First-principles data

We ran r2SCAN+rVV10 on a (110)-oriented surface of Li2ZnGeO4 in No. 82 and found that its semilocal ionisation energy is 6.71 eV and its semilocal electron affinity is 2.97 eV.
When a (0001)-oriented surface of ZnInIO6 in No. 149 (atoms: as cut) is calculated with r2SCAN+rVV10, the semilocal ionisation energy is 6.33 eV and the semilocal electron affinity is 5.19 eV.
We ran r2SCAN+rVV10 on a (101)-oriented surface of AgBiP2S6 in No. 2 and found that its semilocal ionisation energy is 5.88 eV and its semilocal electron affinity is 4.46 eV.
We ran r2SCAN+rVV10 on a (001)-oriented surface of SnCl2F2 in No. 139 and found that its semilocal ionisation energy is 8.46 eV and its semilocal electron affinity is 5.44 eV.
We ran r2SCAN+rVV10 on the (100) surface of NiPdO4 in P2/c and found that its semilocal ionisation energy is 8.06 eV and its semilocal electron affinity is 7.01 eV.
We ran r2SCAN+rVV10 on a (102)-oriented surface of Be4AsTe2I in No. 82 and found that its semilocal ionisation energy is 5.52 eV and its semilocal electron affinity is 3.65 eV.
We ran r2SCAN+rVV10 on the (001) surface of Li8HgCd3Cl16 in Pm and found that its semilocal ionisation energy is 8.41 eV and its semilocal electron affinity is 5.51 eV.
When a (001)-oriented surface of ScInF6 in No. 13 (against: InP) is calculated with r2SCAN+rVV10, the semilocal ionisation energy is 9.69 eV and the semilocal electron affinity is 3.28 eV.
We ran r2SCAN+rVV10 on a (010)-oriented surface of Ga2Te2Se in No. 44 and found that its semilocal ionisation energy is 5.50 eV and its semilocal electron affinity is 4.24 eV.
When a (10-11)-oriented surface of HgAsO3 in No. 162 is calculated with r2SCAN+rVV10, the semilocal ionisation energy is 7.37 eV and the semilocal electron affinity is 5.49 eV.
We ran r2SCAN+rVV10 on the (0001) surface of ZnTiSb2O6 in R3 and found that its semilocal ionisation energy is 5.34 eV and its semilocal electron affinity is 2.78 eV.
When a (100)-oriented surface of ordered GeSe0.5S0.5 in No. 11 is calculated with r2SCAN+rVV10, the semilocal ionisation energy is 4.91 eV and the semilocal electron affinity is 3.69 eV. As measured, GeSe0.5S0.5 (alloy, Pnma) has an ionisation energy of 5.6 eV (XPS).
We ran r2SCAN+rVV10 on the (110) surface of TaOF2 in Cmmm and found that its semilocal ionisation energy is 5.96 eV and its semilocal electron affinity is 5.64 eV.
When the (010) surface of CuAl2Te3Cl in Cm is calculated with r2SCAN+rVV10, the semilocal ionisation energy is 5.04 eV and the semilocal electron affinity is 3.54 eV.
When the (001) surface of PaCBr in P4/nmm is calculated with r2SCAN+rVV10, the semilocal ionisation energy is 5.31 eV and the semilocal electron affinity is 4.27 eV.
We ran r2SCAN+rVV10 on a (110)-oriented surface of Bi2ZnTiO6 in No. 107 and found that its semilocal ionisation energy is 5.56 eV and its semilocal electron affinity is 3.59 eV.